First-principles data

- LiOH·H2O (space group P2), compare: structure: RPBE against the same structure RPBE energy relative to the lower-energy structure reported for its trial 129 meV/atom
- Li5Ga2 (space group R-3m): r2SCAN volumetric mass density 2.64 g/cc, signed distance to the hull of all other phases (positive above) 2 meV/atom, energy of cohesion 2.21 eV per atom, density of states at the Fermi level 0.31 per eV per atom
- RbNaMg3O4 (space group #8): r2SCAN magnetization M 0.00 μB per atom
- FeBe (space group P4/mmm): PBE atomic volume 9.2 Å³/atom
- Rb2Cu2TiS4 (space group #132): r²SCAN+rVV10 volumetric mass density 3.88 g/cc, signed distance to the hull of all other phases (positive above) -84 meV/atom, energy of cohesion 4.26 eV per atom
- RaBaHf2O6 (space group #123): HSE06 magnetization M 0.00 μB per atom
- Ti2Fe2Ru2SnSb (space group R-3m): r2SCAN ΔH_f -0.34 eV per atom
- Tl2Ti(BO3)2 (space group R-3): r²SCAN+rVV10 atomic volume 14.0 Å³/atom
- CsNaAg2Te2 (space group #164): r²SCAN+rVV10 theoretical band gap 1.07 eV
- CaYO2(NO2) (space group #35): PBEsol, Reuss's bound at 300 K PBEsol Reuss bulk modulus K_R at 300 K 58.1 GPa
- Bi2O3 (space group #45), compare: structure: LDA V_0 (LDA) 16.31 Å³/atom, formation energy in the local density approximation -1.423 eV per atom; vs expt.: Bi2O3 (P-421c): volume = 16.88 Å³/atom (diffraction); Bi2O3 (P21/c): formation enthalpy = -137.1 kcal/mol (291 K)
- Li4CuB4 (space group #164): PBE rigidity modulus 30 GPa, E-modulus 73 GPa
- KCuS (space group #62): r2SCAN volumetric mass density 2.54 g/cc, signed distance to the hull of all other phases (positive above) -7 meV/atom, energy of cohesion 3.43 eV per atom
- NaHS (space group #44): HSE06 theoretical smallest direct gap 4.39 eV
- MnSnAs2 (space group #122): a study of an altermagnet's splitting in HSE06 (with r²SCAN's k-mesh correction) average altermagnetic splitting ⟨ΔE⟩ from HSE06 0.029 eV
- I-AuBr: DD-r²SCANH with spin-orbit coupling theoretical band gap 2.74 eV
- KMnWF6 (space group Pmmm): r²SCAN+U magnetization M 0.00 μB per atom
- VI3 (space group #193): HSE06 E_g (HSE06) 1.06 eV; vs expt.: VI3 (phase not stated): band gap = 0.7 eV
- Ta3IrB6 (space group #25): PBE atomic volume 9.8 Å³/atom
- Be4MoO3N2 (space group #156): r2SCAN rigidity modulus 178 GPa, E-modulus 431 GPa
- CoU2O6 (space group C2/c): r²SCAN+U atomic volume 12.8 Å³/atom
- antifluorite Mg2Pb: r2SCAN incompressibility 42 GPa; vs expt.: bulk modulus = 38.6 GPa (Voigt average from measured stiffnesses)
- příbramite (CuSbSe2) (space group Pnma): r²SCAN+D4 volumetric mass density 6.05 g/cc
- TlLuOS (space group P-3m1): HSE06 theoretical band gap 2.18 eV
- CuTe2Br (space group #14): r²SCAN+rVV10 volumetric mass density 5.74 g/cc, signed distance to the hull of all other phases (positive above) -40 meV/atom, energy of cohesion 2.89 eV per atom
- MnTiN2 (space group #13): r2SCAN magnetization M 0.00 μB per atom
- Gd2InGe2 (space group #127): r2SCAN largest atomic magnetic moment 7.12 μ_B, saturation magnetization 0.00 T, absolute value of the spin polarization at E_F 0.0 %, min(E_non-FM) − E_FM -22 meV per magnetic atom
- MnIr3Pt2Cu2 (space group #99): r2SCAN ΔH_f -0.19 eV per atom
- rutile MnO2: PBE volumetric mass density 5.13 g/cc, energy of cohesion 5.06 eV per atom; vs expt.: density = 5.026 g/cm³ (pyrolusite, specific gravity), cohesive energy = 4.4716 eV per atom (tetragonal, 0 K)
- orthorhombic Ti3Sn, without spin polarization: PBE incompressibility 114 GPa
- CdNi3S4 (space group #223): HSE06 theoretical band gap 0.00 eV
- NaBiCu2O4 (space group #129): r2SCAN magnetization M 0.00 μB per atom